crystal & symmetry & case & experiment & functional & remark & result \\
\hline
RbCaCl3 & R3c & neutral Cl vacancy, 30-atom cell, from the pure elements & - & PBEsol & - & defect formation enthalpy ΔHf 4.41 eV \\
InGa3Al3As7 & R3m & neutral As-on-Al antisite (site 3 of 3), 42-atom cell & - & PBEsol & doubtful: it relaxed to a cell whose proportions differ from the given one's by over 8% & theoretical HOMO-LUMO energy gap ΔEHL 0.000 eV \\
Cu3 Si2 Sr1 & P6₃/mmc, No. 194 & (101̄0) facet, 7.0 Å film & - & optPBE-vdW & doubtful: it includes the strain energy of another functional's geometry & surface energy 1.21 J m⁻² \\
Fe1 Ir8 Mn1 Ta6 & Immm, No. 71 & - & - & r2SCAN & - & DOS near EF (about ±0.4 eV) 0.521 states/eV per atom; spin polarization P close to the Fermi level 2.81 %; maximum spin magnetic moment on a single atom 2.900 μB; ΔE_mix vs. Cmmm Ta₃MnIr₄ and Cmmm Ta₃FeIr₄ 0.687 meV atom⁻¹ \\
delta-AuSn & P63/mmc & V substituting for Au, 1 in 16 & - & r2SCAN+rVV10 & doubtful: it includes the strain energy of another functional's geometry & substitutional energy 0.62 eV \\
Ga2 Hf1 Zn2 & Cmcm, No. 63 & - & - & optPBE-vdW & doubtful: it includes the strain energy of another functional's geometry & ΔEf -0.23 eV per atom \\
WMo2Se4Te2 & - & sheet & - & PBEsol & doubtful & electron affinity 3.95 eV \\
B20 CoSi & P213 & Bi substituting for Co, 1 in 16 & - & r2SCAN & - & lattice parameter a 4.479 Å; average nearest-neighbor distance at the 13-coordinate dopant site 2.727 Å; relative change in mean atomic volume 6.756 % \\
Au2 Pd5 Zn2 & C2/m, No. 12 & (1 0 0) facet, 11.2 Å film & - & PBEsol & - & DOS near EF (about ±0.2 eV) 0.535 states/eV per atom \\
Cu9 Ni3 Y1 & P1̄, No. 2 & - & - & r2SCAN+rVV10 & - & DOS near EF (about ±0.4 eV) 0.497 states/eV per atom \\
Al1 Ga2 In1 P4 & P3m1, No. 156 & (112̄0) facet, 5.9 Å film & - & HISS & - & theoretical direct gap Eg,dir 2.133 eV \\
Hf1 Mg3 Ni8 & Cm, No. 8 & neutral antisite Ni on the Mg sublattice (next to 3 Hf, 1 Mg and 12 Ni), 36-atom cell, from the pure elements & - & PET-OMat-S (machine-learned potential) & - & defect formation enthalpy ΔHf 0.58 eV \\
Ag1 Al5 & P3̄m1, No. 164 & - & - & PET-OMAD-S (machine-learned potential) & - & C44 37.20 GPa; isotropic Poisson ratio (VRH) 0.315; longitudinal acoustic velocity (polycrystalline average) 5.709 km/s; transverse acoustic velocity vT in polycrystalline form 2.966 km/s; Debye temperature derived from elastic moduli 390.7 K \\
Al6 As6 Ga1 Sb1 & R3m, No. 160 & neutral H in an interstitial position, 42-atom cell, from the pure elements & - & r2SCAN & doubtful & defect formation enthalpy ΔHf 2.07 eV \\
Sb2 Sn1 Te4 & R3̄m, No. 166 & Ga replacing Sn, 1 in 4 & - & HSE06 & - & theoretical largest energy gap near the Fermi level 0.381 eV; theoretical HOMO-LUMO energy gap ΔEHL 0.000 eV \\
Mo1 Pd1 V1 W1 & I4mm, No. 107 & - & - & HSE06 & doubtful: the average over energy may be far from the value at the Fermi level itself, and can even change the other way & DOS near EF (about ±0.4 eV) 0.505 states/eV per atom \\
Hf1 Pt1 S3 Se1 & Pm, No. 6 & 2D form, 1 layer & - & rVV10 & - & energy of cleavage 0.41 J m⁻² \\
Au3 Bi1 Mg2 & P4/mmm, No. 123 & (1 1 0) facet, 4.7 Å film & - & r2SCAN & - & theoretical energy band gap 0.00 eV \\
Pd8 Rh1 & I4/mmm, No. 139 & (1 1 0) facet, 11.6 Å film & - & PBEsol & - & DOS near EF (about ±0.2 eV) 2.173 states/eV per atom \\
Ag5 La1 & P6/mmm, No. 191 & Pt replacing Ag (6-fold site), 1 in 30 & - & PBEsol & - & DOS near EF (about ±0.4 eV) 0.592 states/eV per atom \\
Ga1 In1 Pd2 Ti2 & P6̄m2, No. 187 & neutral antisite Ga on the In sublattice, 36-atom cell, from the pure elements & - & PET-OMat-S (machine-learned potential) & - & defect formation enthalpy ΔHf -0.72 eV \\
ordered Hg₀.₂₅Zn₀.₇₅Te & Cm, No. 8 & - & - & PBEsol & without LO-TO splitting & highest optical phonon frequency at Γ 186 cm^-1 \\
B3 zinc monoxide & - & As replacing Zn, 1 in 16 & - & r2SCAN & - & lattice parameter a 4.592 Å; average nearest-neighbor distance at the 4-coordinate dopant site 2.002 Å; relative change in mean atomic volume 1.891 % \\
C1 Ge2 Si1 & Pmn2₁, No. 31 & - & - & HSE12s & - & theoretical energy band gap 0.00 eV \\
Zr5TiC6 & C2/m & (100) surface, 20.8 Å film & - & PBEsol & - & theoretical energy band gap 0.00 eV \\
Pd9 Y2 Zr1 & P4/mmm, No. 123 & neutral native Y interstitial, 24-atom cell, from the pure elements & - & PBEsol & - & defect formation enthalpy ΔHf 7.50 eV \\
inverse trirutile WV₂O₆ & - & (1 0 0) facet, 7.0 Å film & - & PBEsol & - & surface energy 0.99 J m⁻² \\
Ba2 Se3 & Cmc2₁, No. 36 & (0 1 0) facet, 13.2 Å film & - & HSE06 & doubtful: it includes the strain energy of another functional's geometry & surface energy 0.30 J m⁻² \\
ZrCuSn & P63mc & (11-20) surface, 6.6 Å film & - & MACE-MPA-0 (machine-learned potential) & - & surface energy 1.32 J m⁻² \\
Cd1 O6 Sr2 Te1 & C2/m, No. 12 & (0 1 0) facet, 5.7 Å film & bulk Cd1 O6 Sr2 Te1 (P21/c): band gap = 3.8 eV (powder, diffuse reflectance) & HSE06 & - & theoretical direct gap Eg,dir 2.676 eV \\
Bi1 Ca2 La1 O6 & R3̄, No. 148 & S replacing O, 4.17% S & - & HSE06 & - & theoretical largest energy gap near the Fermi level 3.275 eV; theoretical HOMO-LUMO energy gap ΔEHL 3.275 eV \\
Ba3 Ca1 Fe2 O9 & P3̄m1, No. 164 & neutral antisite Ca on the Ba sublattice (site 1 of 2), 30-atom cell & - & r2SCAN+rVV10 & - & net spin magnetic moment per cell 0.000 μB; maximum spin magnetic moment on a single atom 2.401 μB \\